Calculations on In2AlN3 (space group Cmc21) with r2SCAN yield an a-axis length of 10.21 angstrom, a lattice parameter b of 5.874 angstrom, a lattice parameter c of 5.442 angstrom, a theoretical density of 6.080 g/cm3 and a mean nearest-neighbor separation of 1.981 angstrom.
With PBEsol, we obtain for tetragonal YFe<sub>2</sub>GeSi (space group I4mm) an a-axis length of 3.937 angstrom, a lattice parameter c of 9.644 angstrom, a theoretical density of 6.693 g/cm3, a mean nearest-neighbor separation of 2.412 angstrom, a minimum first-shell distance around Si of 2.232 angstrom and a distance from Si to its farthest first-shell neighbor of 2.232 angstrom.
With r2SCAN, we obtain for orthorhombic Mg<sub>2</sub>PN<sub>3</sub> (space group Cmc2<sub>1</sub>) (under uniaxial strain of -0.5% in the [001] direction) an a-axis length of 9.733 angstrom, a lattice parameter b of 5.662 angstrom, a lattice parameter c of 4.684 angstrom, a theoretical density of 3.129 g/cm3, a mean nearest-neighbor separation of 1.780 angstrom and a minimum first-shell distance around P of 1.618 angstrom. Experimentally, Mg2PN3 (Cmc21) has a = 9.759, b = 5.635, c = 4.743 Å (diffraction, on the paper's own axes).
Calculations on orthorhombic carborundum (space group Pnnm) with r2SCAN yield an a-axis length of 5.093 angstrom, a lattice parameter b of 5.549 angstrom, a lattice parameter c of 3.072 angstrom, a theoretical density of 3.068 g/cm3, a mean nearest-neighbor separation of 1.754 angstrom and a minimum first-shell distance around C of 1.610 angstrom. Measurements on SiC (phase not stated) find a density of 3200 kg/m³ (filament).
Calculations on trigonal CsLiZnF<sub>6</sub> (space group P312) with r2SCAN yield an a-axis length of 5.173 angstrom, a theoretical density of 3.581 g/cm3, a mean nearest-neighbor separation of 2.012 angstrom, a minimum first-shell distance around Zn of 1.888 angstrom and a distance from Zn to its farthest first-shell neighbor of 1.888 angstrom.
Calculations on rhombohedral MgAcGeBr (space group R-3m) (at a pressure of 1.5 GPa) with r2SCAN+D3(BJ) yield an a-axis length of 4.520 angstrom, a lattice parameter c of 39.71 angstrom, a theoretical density of 5.727 g/cm3, a mean nearest-neighbor separation of 2.938 angstrom, a minimum first-shell distance around Mg of 2.732 angstrom and a distance from Mg to its farthest first-shell neighbor of 2.765 angstrom.
Calculations on monoclinic SrMg<sub>3</sub>SnN<sub>4</sub> (space group Cm) ((001)-plane biaxial strain: +2.25%) with HSE06 yield an a-axis length of 12.34 angstrom, a lattice parameter b of 3.521 angstrom, a lattice parameter c of 8.551 angstrom, a theoretical density of 4.308 g/cm3, a mean nearest-neighbor separation of 2.129 angstrom and a minimum first-shell distance around Sr of 2.747 angstrom.
Calculations on orthorhombic NiSi<sub>2</sub>P<sub>3</sub> (space group Imm2) (under uniaxial strain of +1% in the [100] direction) with r2SCAN yield an a-axis length of 3.543 angstrom, a lattice parameter b of 11.08 angstrom, a lattice parameter c of 5.267 angstrom, a theoretical density of 3.338 g/cm3, a mean nearest-neighbor separation of 2.209 angstrom and a minimum first-shell distance around P of 2.176 angstrom. Experiment gives NiSi2P3 (Imm2) a = 3.505, b = 11.071, c = 5.307 Å (X-ray diffraction, on the paper's own axes).
With PBEsol, we obtain for tetragonal Ce<sub>3</sub>Ni<sub>2</sub>O<sub>6</sub> (space group I4/mmm) an a-axis length of 3.857 angstrom, a lattice parameter c of 18.26 angstrom, a theoretical density of 7.746 g/cm3 and a mean nearest-neighbor separation of 2.121 angstrom.
Calculations on alpha-germanium(II) telluride (space group R3m) with PBEsol yield an a-axis length of 4.160 angstrom, a lattice parameter c of 10.42 angstrom, a theoretical density of 6.388 g/cm3, a mean nearest-neighbor separation of 2.836 angstrom and a Te–neighbour distance averaged over the 6 closest atoms of 2.970 angstrom. In experiments on it, a = 4.163 Å (powder X-ray diffraction) and the density is 6.2 g/cm³ (rhombohedral, low-temperature, experimental density).
With r2SCAN, we obtain for Al3P2As (space group P3m1) (+2.25% biaxial strain in the (0001) plane) an a-axis length of 4.005 angstrom, a lattice parameter c of 9.494 angstrom, a theoretical density of 2.743 g/cm3, a mean nearest-neighbor separation of 2.395 angstrom, a minimum first-shell distance around Al of 2.372 angstrom and a distance from Al to its farthest first-shell neighbor of 2.457 angstrom.
With r2SCAN, we obtain for tetragonal ZrIrPtZn (space group I-4m2) an a-axis length of 4.146 angstrom, a lattice parameter c of 7.398 angstrom, a theoretical density of 14.21 g/cm3 and a mean nearest-neighbor separation of 2.778 angstrom.